* Sc6Al2N (Fm-3m): r2SCAN meta-GGA (remark: the magnetic order is undecided) highest magnetic moment on any atom 0.06 μ_B, Js 0.06 T, unsigned degree of spin polarisation at EF 2 %, energetic preference for ferromagnetism over the lowest-lying alternative ordering 1 meV per magnetic atom
* BeCu₂Sr (R3̄m), (0001) surface plane: r2SCAN meta-GGA surface energy γ 0.94 J/m^2
* AlCr₄ (R3̄m): r2SCAN meta-GGA bulk modulus B 114 GPa
* AlMo(BO3)2 (R-3): r2SCAN+U highest magnetic moment on any atom 1.86 μ_B, Js 0.00 T, energetic preference for ferromagnetism over the lowest-lying alternative ordering -7 meV per magnetic atom
* Ta₂SrN₄ (P2₁): Meep, on r2SCAN with the gap of HSE06 ER of the wire-grid polarizer (WGP) at 193 nm 51.1 dB, TM transmittance of the wire-grid polarizer at 193 nm 27 %
* Sn₂Cu₃Si₃P₆ (I4̄3m), (100) surface plane: DFT (PBEsol) (remark: may be polar) surface energy γ 0.91 J/m^2
* OsTc7N4 (P-3m1), (0001) surface: r2SCAN meta-GGA surface energy γ 1.74 J/m^2
* InMg₃AsSe₃ (R3m): r2SCAN meta-GGA formation enthalpy -1.17 eV/atom
* AlInO₃ (P6₃/mmc), temperature: 300: Boltzmann equation in PET-MAD, on a structure that the potential relaxed and DFT didn't coherence fraction κC/κL at 300 K (MLIP, BTE) 1.32 %, fraction of the scattering of heat-carrying phonons arising from four-phonon (4ph) processes at 300 K in a Boltzmann transport calculation with a machine learning interatomic potential (MLIP) 2.9 %, mean free path above which phonons carry half of the heat at 300 K (Boltzmann transport, machine-learned potential) 88.1 nm, a-axis lattice thermal conductivity at 300 K (BTE, machine-learned potential) 31.59 W/mK, lattice contribution to the thermal conductivity along b at 300 K (Boltzmann transport, ML interatomic potential) 31.59 W/mK, κL along c at 300 K (MLIP-BTE) 23.47 W/mK
* CdAu₆Y₂ (Fmmm): r2SCAN meta-GGA formation enthalpy -0.66 eV/atom
* Ta2VRe2 (P4/mmm): Ziman's formula (on r2SCAN's electron-phonon coupling, with PBEsol's spin-orbit correction) r2SCAN phonon-limited temperature coefficient of resistivity α at 300 K with any correction for spin-orbit coupling 0.381 % per K
* PtHfO4 (Imma): HSE06 hybrid DFT computed direct gap Eg^dir 2.95 eV
* Na4GaAlTa2O10 (Cc): r2SCAN meta-GGA bulk modulus B 117 GPa
* Sc2NbMo2C4H (R3m), (10-17) surface: DFT (PBEsol) surface energy γ 1.82 J/m^2
* VSe (P63/mmc), (20-21) surface: r2SCAN meta-GGA (remark: may be polar) surface energy γ 1.18 J/m^2
* Ti3C2H (P-3m1): r2SCAN meta-GGA (remark: the magnetic order is undecided) highest magnetic moment on any atom 0.19 μ_B, Js 0.00 T, unsigned degree of spin polarisation at EF 0.00 %, energetic preference for ferromagnetism over the lowest-lying alternative ordering -3 meV per magnetic atom
* MgCa₂H₆ (P3̄m1): HSE06+D3 formation enthalpy -0.48 eV/atom
* WO₅Se (P2₁/c): r2SCAN+D4 V/N 13.8 Å3/atom
* Zr2NbVZn (I4mm): DFT (PBEsol) bulk modulus B 130 GPa
* Be₂ZnMgS₄ (I4̄): HSE06 hybrid DFT computed direct gap Eg^dir 4.14 eV, D_calc 2.80 g/cm^3, energy relative to the most stable decomposition products 42 meV/atom
* alpha-Ti₃SiC₂: r2SCAN meta-GGA V/N 12.0 Å3/atom [experimental value: volume 11.96 Å³/atom (diffraction)]
* SnKSb (P6₃mc): r2SCAN+rVV10 lattice thermal conductivity κa at 300 K from r2SCAN BTE calculations 2.73 W/mK, b-axis κl at T = 300 K obtained by solving the BTE with the r²SCAN functional 2.73 W/mK, κL along c at 300 K (r2SCAN-BTE) 1.61 W/mK, mean free path above which phonons carry half of the heat at 300 K (Boltzmann transport, r²SCAN) 34.0 nm, isotope-pure κph at T = 300 K, averaged over directions (BTE, r2SCAN) 2.38 W/mK, four-phonon contribution to the total scattering rate of heat-carrying phonons at 300 K (BTE, r2SCAN) 17.3 %
* SrNi2Ge (Pmmn): r2SCAN meta-GGA elastic shear modulus 31 GPa, elastic modulus 81 GPa
* CuAu-ordered AlInAs₂ (P4̄m2), (112) surface plane: r2SCAN+rVV10 surface energy γ 0.82 J/m^2
* NiCuCa₂N₂ (P4₂/mnm): r2SCAN meta-GGA V/N 14.9 Å3/atom
* ScTiB₂O₆ (P1̄), (101) surface plane: r2SCAN meta-GGA surface energy γ 1.02 J/m^2
* MnRaO₃ (P6₃/mmc), temperature: 300: Boltzmann equation in r2SCAN (remark: without scattering by spins) average lattice thermal conductivity at 300 K from the Boltzmann transport equation with r2SCAN 18.00 W/mK, lattice thermal conductivity along the least conductive direction at 300 K (r2SCAN) 3.46 W/mK, maximum-to-minimum directional phonon thermal conductivity ratio at 300 K from the r²SCAN functional 13.6
* NiGeO3 (C2/m): r2SCAN+U formation enthalpy -1.65 eV/atom
* Hf₃MgB₈ (P6/mmm), (101̄1) surface plane: r2SCAN meta-GGA surface energy γ 3.09 J/m^2
* Mo₄N₂H (P3̄m1), (011̄2) surface plane: r2SCAN meta-GGA surface energy γ 2.82 J/m^2
* CaLu2O4 (Pnma): Boltzmann equation in r2SCAN ratio of coherence conductivity κc to total lattice thermal conductivity κL at 300 K (BTE with the r2SCAN functional) 15.12 %, ratio of κL in the most conductive direction to that in the least conductive at 300 K (Boltzmann transport, r²SCAN) 2.54, r2SCAN BTE phonon thermal conductivity κph in the direction of poorest heat conduction at 300 K 2.00 W/mK, mean fractional phonon linewidth at T = 300 K from r²SCAN Boltzmann transport calculations 3.88 %, avg. lattice thermal conductivity (LTC) at 300 K with the r2SCAN meta-GGA 3 W/mK
* CoNi3Si8 (Pm-3m), (221) surface, no spin: r2SCAN meta-GGA surface energy γ 1.49 J/m^2